Computed values

Calculations on hexagonal MgFe2Ni6Ge4 [P6/mmm, hexagonal] with r²SCAN yield a mean atomic volume of 12.8 Å³/atom.
With r²SCAN, we obtain for LaLuSb [I4/mmm] a mean atomic volume of 30.3 Å³/atom.
With HSEsol, we obtain for orthorhombic Rb2Pt3Se4 [Fmmm, orthorhombic] a mean atomic volume of 27.1 Å³/atom.
With PBE, we obtain for orthorhombic ErCoSn [Pnma, orthorhombic] a mean atomic volume of 19.6 Å³/atom. Experimentally, it has a volume of 19.81 Å³/atom (diffraction).
With r²SCAN, we obtain for triclinic RbBiClF6 [P-1, triclinic] a mean atomic volume of 18.5 Å³/atom.
Calculations on orthorhombic Mn2SeS [Pmc2_1, orthorhombic] with r²SCAN+rVV10 yield a mean atomic volume of 22.8 Å³/atom.
With PBE, we obtain for hexagonal YTaWB6 [P6mm, hexagonal] a mean atomic volume of 9.8 Å³/atom.
With r²SCAN+U+rVV10, we obtain for tetragonal Cs4FeSbCl12 [P4/mmm, tetragonal] a mean atomic volume of 29.6 Å³/atom.
Calculations on monoclinic Tl2BiF5 [C2/c, monoclinic] with PBE yield a mean atomic volume of 21.0 Å³/atom.
Calculations on orthorhombic CrO2F2 [Fdd2, orthorhombic] with r²SCAN+rVV10 yield a mean atomic volume of 15.7 Å³/atom. Measurements on CrO2F2 (P21/c) find a volume of 12.49 Å³/atom (153 K, diffraction).
With r²SCAN+rVV10, we obtain for Gd(NH2)3 [R-3c] a mean atomic volume of 9.1 Å³/atom.
Calculations on LiNi2FeO4 [P2/m] with HSE06 yield a mean atomic volume of 8.9 Å³/atom.
Calculations on orthorhombic Li5Lu5Mg2O12 [Pmma, orthorhombic] with r²SCANh yield a mean atomic volume of 11.4 Å³/atom.
With r²SCAN+rVV10, we obtain for monoclinic Cs2PbBrF5 [Cm, monoclinic] a mean atomic volume of 23.8 Å³/atom.
Calculations on rhombohedral PbSnTe2 [R-3m, rhombohedral] with r²SCAN+rVV10 yield a mean atomic volume of 33.0 Å³/atom.
Calculations on hexagonal GdCuSi [P6_3/mmc, hexagonal] with r²SCAN yield a mean atomic volume of 19.1 Å³/atom.
With HSEsol, we obtain for cubic KMgP [P-43m, cubic] a mean atomic volume of 25.3 Å³/atom.
Calculations on tetragonal Hf3W5Si2H10 [P4mm, tetragonal] with r²SCAN yield a mean atomic volume of 9.6 Å³/atom.
With PBE, we obtain for tetragonal Pt5In6 [P4/mmm, tetragonal] a mean atomic volume of 19.5 Å³/atom.
Calculations on tetragonal Ca2Ni4SiP3 [P4mm, tetragonal] with r²SCAN yield a mean atomic volume of 14.3 Å³/atom.
With r²SCAN, we obtain for K2IrO2 [I4/mmm] a mean atomic volume of 20.1 Å³/atom.
With r²SCAN, we obtain for monoclinic KFeTe2 [C2/c, monoclinic] a mean atomic volume of 34.2 Å³/atom.
Calculations on cubic Cs3ScCl6 [Fm-3m, cubic] with r²SCAN+rVV10 yield a mean atomic volume of 36.3 Å³/atom. Experimentally, it has a volume of 34.44 Å³/atom (293 K, diffraction).
With r²SCAN, we obtain for tetragonal Ba2PtH6 [I4/mmm, tetragonal] a mean atomic volume of 14.9 Å³/atom.